* Sc6AlN7 (Immm, No. 71), biaxial ε_∥ = -0.8%, (001) plane: DFT (PBEsol) (remark: without LO-TO splitting) maximum zone-center phonon frequency (no LO-TO splitting) 694 cm⁻¹
* InGaPSb (P3m1, No. 156), under +2.25% shear between [0001] and [1-100]: DFT (r2SCAN) (remark: without LO-TO splitting) maximum zone-center phonon frequency (no LO-TO splitting) 330 cm⁻¹
* CaHOF (R3m, No. 160), +1.6% biaxial (0001) strain at constant perpendicular cell length: DFT (PBEsol) (remark: without LO-TO splitting) maximum zone-center phonon frequency (no LO-TO splitting) 3454 cm⁻¹
* CsK2InCl4 (P2/m), on the lattice of RbK2InCl4: DFT (r2SCAN) (remark: without LO-TO splitting) maximum zone-center phonon frequency (no LO-TO splitting) 172 cm⁻¹
* Cd2BiSbO6 (R-3, No. 148), constrained to the Zn2BiSbO6 lattice: r²SCAN+D3(BJ) (remark: without LO-TO splitting) maximum zone-center phonon frequency (no LO-TO splitting) 750 cm⁻¹
* thortveitite-type Sc2Ge2O7, +3% biaxial (100) strain at constant perpendicular cell length: DFT (r2SCAN) (remark: without LO-TO splitting) maximum zone-center phonon frequency (no LO-TO splitting) 985 cm⁻¹
* TaMo3 (P4/mmm, No. 123): DFT (PBEsol) (remark: without LO-TO splitting) maximum zone-center phonon frequency (no LO-TO splitting) 256 cm⁻¹
* SrAuSb (P-6m2, No. 187), uniaxial strain ε = -0.8% along [11-20]: MACE-MPA-0 (machine-learned potential) (remark: without LO-TO splitting) maximum zone-center phonon frequency (no LO-TO splitting) 147 cm⁻¹
* Zr6WPt (I4/mmm, No. 139): DFT (PBEsol) (remark: without LO-TO splitting) maximum zone-center phonon frequency (no LO-TO splitting) 201 cm⁻¹
* ZrPd2In (Fm-3m, No. 225): PET-OMat-S (machine-learned potential) (remark: without LO-TO splitting) maximum zone-center phonon frequency (no LO-TO splitting) 156 cm⁻¹
* PdAuIn2 (P-3m1), +3% biaxial strain in the (0001) plane, other dimensions held: PET-OMat-S (machine-learned potential) (remark: without LO-TO splitting) maximum zone-center phonon frequency (no LO-TO splitting) 158 cm⁻¹
* magnetite (Fe3O4) (Fd-3m, No. 227), [001] axis strained by +3%, remaining dimensions unchanged: SevenNet-0 (machine-learned potential) (remark: without LO-TO splitting) maximum zone-center phonon frequency (no LO-TO splitting) 533 cm⁻¹; vs experimental value: unstrained Fe3O4 (magnetite, Fd-3m): highest zone-centre phonon 668 cm⁻¹ (single crystal, A1g, highest of the Raman-active modes, polarized Raman)
* InAl2P2Bi (Cm, No. 8): DFT-LDA (remark: without LO-TO splitting) maximum zone-center phonon frequency (no LO-TO splitting) 438 cm⁻¹
* Hf2ZrTiN4 (Pmmm): MACE-MPA-0 (machine-learned potential) (remark: without LO-TO splitting) maximum zone-center phonon frequency (no LO-TO splitting) 498 cm⁻¹
* K2BaSnI6 (R3, No. 146), uniaxial strain ε = +0.8% along [11-20]: DFT (r2SCAN) (remark: without LO-TO splitting) maximum zone-center phonon frequency (no LO-TO splitting) 107 cm⁻¹
* Zn2LaAs2 (P-3m1, No. 164): DFT (PBEsol) (remark: without LO-TO splitting) maximum zone-center phonon frequency (no LO-TO splitting) 206 cm⁻¹
* zircon ScVO4, under 4 GPa pressure: MACE-MPA-0 (machine-learned potential) (remark: without LO-TO splitting) maximum zone-center phonon frequency (no LO-TO splitting) 921 cm⁻¹; vs experimental value: ScVO4 (I41/amd) at ambient pressure: highest zone-centre phonon 914.2 cm⁻¹ (powder, Raman)
* Ag3VTe4 (P-43m, No. 215), biaxial ε_∥ = +2%, (110) plane: PET-OMat-S (machine-learned potential) (remark: without LO-TO splitting) maximum zone-center phonon frequency (no LO-TO splitting) 256 cm⁻¹
* ZrTi2AgN (P4/mmm, No. 123), uniaxial strain ε = +1% along [110]: DFT (PBEsol) (remark: without LO-TO splitting) maximum zone-center phonon frequency (no LO-TO splitting) 626 cm⁻¹
* Pt3Au2 (R-3m), +4.5% shear strain between [11-20] and [0001]: DFT (PBEsol) (remark: without LO-TO splitting) maximum zone-center phonon frequency (no LO-TO splitting) 176 cm⁻¹
* AgNi7 (P4/mmm), on the lattice of AgCu7: SevenNet-l3i5 (machine-learned potential) (remark: without LO-TO splitting) maximum zone-center phonon frequency (no LO-TO splitting) 247 cm⁻¹
* Zr3SiSe (Cmcm, No. 63): MACE-MPA-0 (machine-learned potential) (remark: without LO-TO splitting) maximum zone-center phonon frequency (no LO-TO splitting) 327 cm⁻¹
* NaInSnO4 (I-4, No. 82): DFT (r2SCAN) (remark: without LO-TO splitting) maximum zone-center phonon frequency (no LO-TO splitting) 731 cm⁻¹
* Cd3ZnS3Te (Pm, No. 6), +1% biaxial (010) strain at constant perpendicular cell length: hybrid DFT (HSE06) (remark: without LO-TO splitting) maximum zone-center phonon frequency (no LO-TO splitting) 285 cm⁻¹
* TiV2MoSe6 (R3, No. 146): DFT (PBEsol) (remark: doubtful; without LO-TO splitting) maximum zone-center phonon frequency (no LO-TO splitting) 287 cm⁻¹
* SnGe3Si6 (Imm2, No. 44): PET-MAD-S 1.6 (machine-learned potential) (remark: without LO-TO splitting) maximum zone-center phonon frequency (no LO-TO splitting) 484 cm⁻¹
* LaHg3Al (I4mm, No. 107), +1% biaxial (001) strain at constant perpendicular cell length: SevenNet-l3i5 (machine-learned potential) (remark: without LO-TO splitting) maximum zone-center phonon frequency (no LO-TO splitting) 263 cm⁻¹
* Cs3RbS2 (P-4m2), at 1 GPa: DFT (PBEsol) (remark: without LO-TO splitting) maximum zone-center phonon frequency (no LO-TO splitting) 189 cm⁻¹
* TaSe2 (R-3m), -2.25% uniaxial strain along [11-20], other dimensions held: HSE06+D3(BJ) (remark: without LO-TO splitting) maximum zone-center phonon frequency (no LO-TO splitting) 295 cm⁻¹
* Ga2Sc3N5 (C2/m, No. 12): PET-MAD-S 1.6 (machine-learned potential) (remark: without LO-TO splitting) maximum zone-center phonon frequency (no LO-TO splitting) 677 cm⁻¹
* Mo2AlC (R-3m, No. 166), constrained to the Ti2AlC lattice: PET-OMat-S (machine-learned potential) (remark: without LO-TO splitting) maximum zone-center phonon frequency (no LO-TO splitting) 589 cm⁻¹
* laitakarite (Bi4Se3) (R-3m, No. 166), biaxial ε_∥ = +2%, (0001) plane: r²SCAN+D3(BJ) (remark: without LO-TO splitting) maximum zone-center phonon frequency (no LO-TO splitting) 160 cm⁻¹